Interstitial H in Cu2MgSnTe4 [I-42m] was studied in the study of a defect (r2SCAN+rVV10, against HSE06's band edges), where its energy of formation of the defect with the Fermi energy at the gap centre, in the growth limit that favours it equals 1.75 eV.
Within DD-r2SCANH with spin-orbit coupling, benitoite-type BaSnSi3O9 is found to have a theoretical band gap of 7.96 eV.
The (10-10) surface of Hf5Al3C [P63/mcm] was studied in r²SCAN, where its E_vac − EF equals 4.71 eV.
BaPd5Si12 [C2/m] was studied in r²SCAN, where its K0 equals 119 GPa.
Within HSEsol, Ba7CaAs16S32 [P1] is found to have a heat of formation of -0.79 eV per atom.
Within r²SCAN, Gd2NiP2 [P63/mmc] is found to have a modulus of elasticity in shear of 60 GPa and a modulus of elasticity of 152 GPa.
Sr2WO5 [Pnma] was studied in HSE, where its theoretical minimum direct band gap equals 4.38 eV. Experimentally, Sr2WO5 (Pna21) has a band gap of 4.0 eV (powder, UV-vis diffuse reflectance).
Within HSE, BeTe [F-43m] is found to have a theoretical band gap of 2.70 eV. In experiments on it, the band gap is 2.8 eV.
Within r²SCAN, MnNi6Al [P4/mmm] is found to have a heat of formation of -0.30 eV per atom.
Within r²SCAN, CuCd2GaS4 [Pmn21] is found to have a ρ of 4.63 g/cc, an energy above the lowest-energy combination of other phases of 19 meV per atom and an energy of cohesion of 3.33 eV per atom.
TiCo4Ga3 [Im-3m] was studied in r²SCAN, where its ρ equals 8.53 g/cc, its energy above the lowest-energy combination of other phases equals 51 meV per atom, its energy of cohesion equals 4.31 eV per atom and its electronic DOS g(EF) equals 0.43 per eV per atom.
Ti2TaC3 [Pnma] was studied in r²SCAN (remark: 100% if the elements aren't told apart), where its relative area of the most exposed facet family in the Wulff construction equals 67 %.
Within r²SCAN, Ti4WC5 [R-3m] is found to have a modulus of elasticity in shear of 214 GPa and a modulus of elasticity of 514 GPa.
NaLi2Sb [Fm-3m] was studied in G₀W₀@r2SCAN (with r2SCAN's spin-orbit coupling added), where its theoretical direct QP gap (G₀W₀+SOC) equals 2.79 eV and its lowest direct bandgap relative to the fundamental bandgap (one-shot GW with spin-orbit interaction) equals 1.18 eV.
Ruddlesden-Popper distrontium iridium tetroxide was studied in r²SCAN, where its V/N equals 13.9 Å3/atom. In experiments on Sr2IrO4 (I41/acd), the volume is 13.89 Å³/atom (diffraction).
Within HSE, NaGdI4 [P2/c] is found to have a theoretical band gap of 3.83 eV.
ordered Hf0.375Zr0.625N [R-3m] was studied in HSE, where its theoretical band gap equals 0.00 eV.
Ag2ZnSiTe3S [Cm] was studied in r²SCAN, where its modulus of elasticity in shear equals 17 GPa and its modulus of elasticity equals 46 GPa.
LuAl3C3 [P63/mmc] was studied in r2SCANh, where its heat of formation equals -0.49 eV per atom.
Within HSE, pyrochlore bismuth pyrostannate is found to have a theoretical minimum direct band gap of 4.21 eV and a theoretical band gap including spin-orbit coupling of 3.37 eV. When Bi2Sn2O7 (phase not stated) is measured, the optical gap is 2.79 eV (powder, direct-transition Tauc plot, UV-vis diffuse reflectance).
Ce4Ni3Pt [Pmm2] (compare: mixture) was studied in GGA-PBEsol, where its electronic band gap from the PBE functional revised for solids (PBEsol) equals 0.00 eV.
Y3AsS2 [Immm] was studied in r²SCAN, where its V/N equals 22.3 Å3/atom.
Within HSE, CuAuGa2Te2Se2 [C2] is found to have a theoretical minimum direct band gap of 0.74 eV and a theoretical band gap including spin-orbit coupling of 0.59 eV.
Sn5W8O22 [P63/m] was studied in HSE, where its theoretical band gap equals 2.42 eV.